Computed values

1. Al1 Cd3 Ga1 O8 Sn1 (space group Cm): HSE06@PBE calculated smallest valence-to-conduction band gap at the same k-point 2.127 eV
2. wurtzite Si0.5Ge0.5, -2.4% (0001) biaxial strain: PBE calculated smallest valence-to-conduction band gap at the same k-point 0.780 eV
3. ordered Ga0.6Al0.4N (space group Imm2): HSE06@PBE calculated smallest valence-to-conduction band gap at the same k-point 3.923 eV [expt.: Ga0.6Al0.4N (alloy, wurtzite, P63mc): band gap = 4.22 eV (film, 295 K, optical transmission)]
4. ordered GeS0.5Se0.5 (space group R-3m), pressure: 0.5 GPa: PBE (remark: doubtful: the gap is so narrow that the bands may be crossed or inverted) calculated smallest valence-to-conduction band gap at the same k-point 0.052 eV [expt.: GeS0.5Se0.5 (alloy, Pnma) at ambient pressure: smallest direct gap = 1.38 eV (polarised absorption and photoreflectance)]